Calculated properties

Ge2BiSbTe5 (Cm, No. 8), (010)-oriented surface, 9.3 Å thick by GGA-PBE → ionization potential 4.6 eV
cesium nickel chloride (P63/mmc, No. 194) by r2SCAN+rVV10 → elastic constant C44 8.28 GPa, largest spin moment on one atom 1.597 μB, Poisson's ratio (Hill average) 0.271, longitudinal speed of sound in a polycrystal 3.209 km/s, transverse speed of sound in a polycrystal 1.798 km/s, elastic Debye temperature 201.8 K [lab value: C44 = 6 GPa (295 K, ultrasonic phase comparison), ordered moment = 1 μB (hexagonal, for Ni, 1.6 K)]
B2 IrAl, V_Al×, 32-atom supercell, Al-rich conditions by MACE-MPA-0 (machine-learned potential) → formation energy 2.5 eV
Sn3Ge4Si5 (P3m1, No. 156), V_Si× (site 1 of 5), 36-atom cell, chemical potentials of the pure elements by GGA-PBEsol → formation energy 2.6 eV
Mg6AuAg (P4/mmm, No. 123), Mg_Au×, 32-atom cell, chemical potentials of the pure elements by r²SCAN (remark: doubtful: it includes the strain energy of another functional's geometry) → formation energy 1.9 eV
MoRu (Pm-3m, No. 221), (110)-oriented surface, 6.6 Å thick by GGA-PBEsol (remark: doubtful: it includes the strain energy of another functional's geometry) → surface energy 2.4 J/m2
aluminum monoselenide (C2/m, No. 12), 2D form, 2L by LDA → computed band gap 1.3 eV
titanium nitride, (001)-oriented surface, 8.5 Å thick by PW91 (remark: doubtful: it includes the strain energy of another functional's geometry) → surface energy 1.3 J/m2
simple cubic germanium (Pm-3m, No. 221), Si_Ge, site fraction 1/32 by GGA-PBE → substitution energy 0.4 eV
Zr2Co21B6 (Fm-3m, No. 225), O_i×, 29-atom cell, chemical potentials of the pure elements by GGA-PBE (remark: doubtful) → formation energy 2.3 eV
NaNbSe2 (P63/mmc, No. 194) by GGA-PBEsol → lattice constant a 3.517 Å, lattice constant c 14.88 Å, density 5.705 g/cm³, mean distance to the nearest neighbour 2.683 Å, shortest distance between two atoms 2.606 Å [lab value: a = 3.476, c = 15.366 Å (diffraction)]
tantalum pentoxide (Cmmm, No. 65), (010)-oriented surface, 6.5 Å thick by GGA-PBE → ionization potential 5.5 eV